DFT results

crystal, symmetry, system, method, calculated energy gap [eV], experiment
GeSb2STe3, -, "sheet, +3% uniaxial strain in its plane, at right angles to a shortest lattice vector", DFT (PBE), 0.31, -
orthorhombic CdZn3SeTe3, Pmm2, -, DFT (PBEsol), 0.91, -
orthorhombic lanthanum dialuminide (LaAl2), Cmmm, -, PBE+D3(BJ), 0.00, "LaAl2 (Fd-3m): band gap = 0 eV (a metal, no gap)"
Mg3ZnS2Se2, I4/mmm, +1.5% uniaxial strain along [100], r2SCAN meta-GGA, 0.71, -
Pb4S2SeTe, Pm, +1.5% biaxial strain in the (100) plane, PBE0@PBE, 1.03, -
cubic LaAlO3, Pm-3m, +4.5% biaxial strain in the (111) plane, LAK, 3.77, unstrained LaAlO3 (phase not stated): band gap = 5.8 eV
trigonal BAl2AsSb2, P3m1, -, GW (G0W0@PBE), 0.57, -
tetragonal CdZnTe2, P-4m2, -, DFT-LDA, 0.87, -